Computed values

Within GGA-PBE, Mg2Cd3STe4 in Cm, #8 is found to have a shortest distance from Cd to its first shell of neighbours of 2.602 Å and a longest distance from Cd to its first shell of neighbours of 2.870 Å.

Al6P2As3Sb in Cm, #8 (-0.8% uniaxial strain along [001]) was studied in GGA-PBE (remark: without LO-TO splitting), where its highest zone-center phonon frequency equals 402 cm-1.

Within GGA-PBE, a 2D form of SnSSe (remark: doubtful) is found to have an electron affinity of 5.12 eV.

Ga8Se5S3 in P3m1, #156 (-1.5% biaxial strain in the (0001) plane) was studied in MACE-MPA-0+D3(BJ) (machine-learned potential), where its volume equals 23.2 Å³/atom.

Within DFT-LDA, Al3PAs2 in I-4m2, #119 (+3.6% uniaxial strain along [001], other dimensions held) is found to have a calculated band gap of 1.32 eV.

Within GGA-PBE, Pd2HgAg in C2/m (-2% biaxial strain in the (010) plane) is found to have a lattice constant a of 9.162 Å, a lattice constant b of 3.079 Å, a lattice constant c of 4.941 Å, a density of 12.65 g/cm³, a mean distance to the nearest neighbour of 2.799 Å and a shortest distance from Ag to its first shell of neighbours of 2.793 Å.

SnSiO4 in Cmmm, #65 was studied in GGA-PBEsol (remark: without LO-TO splitting), where its highest zone-center phonon frequency equals 826 cm-1.

Within LAK, HfSnSe4 in R-3m, #166 (at 6 GPa) is found to have a density of states within about 0.2 eV of the Fermi level of 0.536 states/eV per atom.

Within PET-OMAD-S (machine-learned potential), AgGa in Pm-3m, #221 is found to have a volume of 16.8 Å³/atom. In experiments on AgGa (Pm-3m), the volume is 15.94 Å³/atom (diffraction).

Within r2SCAN meta-GGA, MoSi2-type Hf2Cu in I4/mmm (-0.8% biaxial strain in the (001) plane) is found to have a lowest optical phonon at the zone centre (negative if imaginary) of 126.0 cm⁻¹.

CaF2-type CoSi2 (+1.5% uniaxial strain along [110]) was studied in MACE-MPA-0 (machine-learned potential), where its volume equals 13.0 Å³/atom. As measured, unstrained CoSi2 (Fm-3m) has a volume of 12.87 Å³/atom (diffraction).

Cu2O in Pn-3m (+2.4% biaxial strain in the (001) plane, other dimensions held) was studied in GGA-PBEsol (remark: doubtful), where its mean in-plane stress, positive in tension equals 5.788 GPa.

Nb2Ru3Co3 in P-4m2, #115 was studied in GGA-PBEsol, where its lattice constant a equals 3.741 Å, its lattice constant c equals 7.408 Å, its density equals 10.66 g/cm³ and its mean distance to the nearest neighbour equals 2.611 Å.

A 2D form of W2Mo2S5Se3 (+2.4% uniaxial strain in its plane, at right angles to a shortest lattice vector) was studied in r2SCAN meta-GGA (remark: doubtful), where its electron affinity equals 3.95 eV.

Within EAM (force field), Zr2Ta3 in R-3m, #166 is found to have a volume of 19.8 Å³/atom.

LaCaBi in I4/mmm was studied in AM05, where its density of states within about 0.2 eV of the Fermi level equals 0.854 states/eV per atom.